Computed values

formula; symmetry; case; theory; remark; result; observed
tetragonal Zr₅RhZn₄; P4/mmm, #123; -; PET-OMat-S (machine-learned potential); -; "Voigt–Reuss–Hill shear modulus 32.81 GPa; E_VRH 89.67 GPa; stiffness matrix element C11 139.7 GPa; stiffness matrix element C12 104.5 GPa; stiffness matrix element C13 95.18 GPa; stiffness matrix element C33 138.6 GPa"; -
YSc4Hf; Amm2; -; PBEsol; -; bulk modulus K 60 GPa; -
tetragonal silver gallium telluride; P4̄m2, #115; -; LC-ωPBE; -; calculated energy gap 4.94 eV; AgGaTe2 (I-42d): band gap 1.32 eV
(001)-oriented monoclinic Ni₆AuZn₅ surface; P2/m, #10; 6.2 Å thin film; HSE06; doubtful: it includes the strain energy of another functional's geometry; surface energy 1.66 J m-2; -